We ran PET-OMat-S (machine-learned potential) on AsKZn (P6₃/mmc, No. 194) (+0.5% strain applied along the [0001] axis) and found that its cell volume per atom is 28 A^3/atom. In the lab, unstrained AsKZn (P63/mmc) shows a volume of 26.43 Å³/atom (diffraction).
We ran r²SCAN+D3(BJ) on CaC2-I (I4/mmm) and found that its cell volume per atom is 16 A^3/atom. In the lab, CaC2 (P-1) shows a volume of 16.32 Å³/atom (diffraction).
When rock salt CNb (Fm3̄m, No. 225) (-0.8% isotropic strain within the (111) plane) is calculated with AM05, the cell volume per atom is 11 A^3/atom. In experiments on unstrained CNb (Fm-3m), the volume is 11.16 Å³/atom (diffraction).
When ScInN2 (P4/mmm) (1 + 1 superlattice) is calculated with DFT (PBEsol) (remark: doubtful), the harmonic average of the effective mass of holes over crystal directions is 0.519 m0.
When B1 LaS (+2% isotropic strain within the (001) plane) is calculated with DFT (PBEsol), the phonon-limited basal-plane resistivity at 300 K is 16.93 μΩ cm, the 300 K lattice-scattering resistivity along c is 14.29 μΩ cm, the λep is 0.382 and the electron mean free path at 300 K is 7.465 nm. Experiment gives unstrained LaS (Fm-3m) a resistivity of 25 μΩ cm (295 K). Experiment gives unstrained LaS (cubic, Fm-3m) a resistivity of 25 μΩ cm.
When AlB2-type B₂Zr (external pressure of 10 GPa) is calculated with DFT (PBEsol) (remark: doubtful), the 300 K lattice-scattering resistivity along c is 4.890 μΩ cm. Experimentally, B2Zr (hexagonal, P6/mmm) at ambient pressure has a resistivity of 9.2 μΩ cm.
When ZrNbN (P3m1) is calculated with DFT-LDA, the formation energy from the elements is -1.4 eV per atom.
When As₂CaZn₂ (P3̄m1, No. 164) is calculated with DFT-LDA, the calculated E_gap is 0.5 eV.
When CCaN₂ (R3̄m, No. 166) (external pressure of 4 GPa) is calculated with DFT (PBE), the electron effective mass m* is 0.61 m0.
When C₂TaZr (P4/nmm, No. 129) (2/2 superlattice) is calculated with DFT (PBE), the N(E) within ~0.4 eV of EF is 0.259 states/eV per atom.
When AlB₂N₃ (I4̄m2, No. 119) is calculated with DFT (PBEsol), the cell volume per atom is 7 A^3/atom.
When zinc blende AlP (F4̄3m, No. 216) (external pressure of 2 GPa) is calculated with WC, the harmonic average of the effective mass of holes over crystal directions is 0.351 m0.